First-principles data

Crystal & Symmetry & System & Method & Remark & Energy of formation [eV/atom] & lab value \\
\hline
Pb2SnCdTe4 & R3m & R3m order with 10% unlike pairs & MS-B86bl & doubtful: it includes the strain energy of another functional's geometry & -0.32 & - \\
monoclinic Hf-Zr-Fe compound HfZrFe7 & Cm & - & PBEsol & - & -0.20 & - \\
SrPdCu4 & P-6m2 & - & PET-OMat-S (machine-learned potential) & - & -0.20 & - \\
HfAl2Ta6C6 & Immm & - & OFR2 & doubtful: it includes the strain energy of another functional's geometry & -0.41 & - \\
orthorhombic tin silicide (Sn3Si) & Imm2 & - & rVV10 & doubtful: it includes the strain energy of another functional's geometry & 0.15 & - \\
tetragonal Hf-Pt compound HfPt2 & I4/mmm & - & LDA & doubtful: it includes the strain energy of another functional's geometry & -1.03 & - \\
Na4C4P3N & Amm2 & - & r²SCAN & - & 0.31 & - \\
tetragonal copper aluminum oxide (CuAl2O4) & P-42m & - & PBEsol+D3 & doubtful: it includes the strain energy of another functional's geometry & -2.09 & CuAl2O4 (Fd-3m): formation enthalpy -1824 kJ/mol (powder, DSC of the reaction with CO) \\
cubic lutetium copper selenide (LuCu6Se8) & Fm-3m & - & BLYP & doubtful: it includes the strain energy of another functional's geometry & -0.32 & - \\
hexagonal molybdenum tungsten nitride (Mo2WN) & P6_3/mmc & - & AM05 & doubtful: it includes the strain energy of another functional's geometry & -0.03 & - \\
orthorhombic rubidium tin antimonide (Rb2SnSb2) & Ibam & - & HSE06 & - & -0.42 & - \\
ZrTiO4 & Pmmm & - & r²SCAN & - & -3.49 & ZrTiO4 (Pbcn): formation enthalpy -2024.1 kJ/mol (298 K) \\
tetragonal Sr-Pd-Al compound SrPdAl3 & I4mm & - & PET-OMat-S (machine-learned potential) & - & -0.54 & - \\
trigonal indium scandium nitride (InScN2) & P-3m1 & ordered, space group P-3m1, 25% unlike pairs & HSE06 & - & -0.92 & - \\
monoclinic K3ScH2F4 & C2/m & - & PBEsol & - & -2.31 & - \\
orthorhombic lutetium aluminum gallium nitride (LuAl2GaN4) & Cmmm & - & SevenNet-l3i5 (machine-learned potential) & - & -0.97 & - \\
cubic lithium barium ruthenium oxide (LiBa2RuO6) & Fm-3m & - & PBEsol & - & -2.00 & - \\
tetragonal barium zirconium selenide (Ba4Zr3Se10) & I4/mmm & - & MACE-MPA-0 (machine-learned potential) & - & -1.65 & - \\
wurtsalt ZnZrN2 & - & - & PET-MAD-S 1.6 (machine-learned potential) & - & -1.17 & - \\
trigonal Ti2N2Se & P-3m1 & - & RPA@r2SCAN & - & -1.31 & - \\
InAl3N2As2 & Cmm2 & - & BEEF-vdW & - & -0.38 & - \\
trigonal PbHgSeTe & P3m1 & - & MS2 & doubtful: it includes the strain energy of another functional's geometry & -0.14 & - \\
cubic Mn-Ru-Fe-Al compound MnRuFeAl & F-43m & - & r²SCAN & not the ground state; doubtful & -0.18 & - \\
trigonal lithium actinium antimonide (Li3AcSb2) & P-3m1 & - & PBEsol & - & -0.87 & - \\
tetragonal Ta-Fe-Ni compound TaFeNi2 & P4/mmm & - & OFR2 & - & -0.22 & - \\
trigonal YAl6BN8 & P3m1 & - & PET-OMat-S (machine-learned potential) & - & -1.20 & - \\
orthorhombic Zr-In compound Zr5In3 & Cmmm & - & PBEsol & - & -0.30 & - \\
tetragonal cadmium vanadium oxide (CdVO3) & I4/mcm & - & r²SCAN & - & -2.08 & - \\
hexagonal hafnium zirconium silver antimonide (Hf3Zr3AgSb2) & P-62m & - & PBEsol & - & -0.45 & - \\
rhombohedral lutetium uranium oxide (Lu6UO12) & R-3 & - & N12 & doubtful: it includes the strain energy of another functional's geometry & -3.47 & - \\
orthorhombic Mg-Sn-Bi compound MgSn2Bi2 & Cmc2_1 & - & WC & doubtful: it includes the strain energy of another functional's geometry & -0.06 & - \\
tetragonal barium osmium nitride (Ba2OsN2) & I4/mmm & - & PET-OMat-S (machine-learned potential) & - & -0.45 & - \\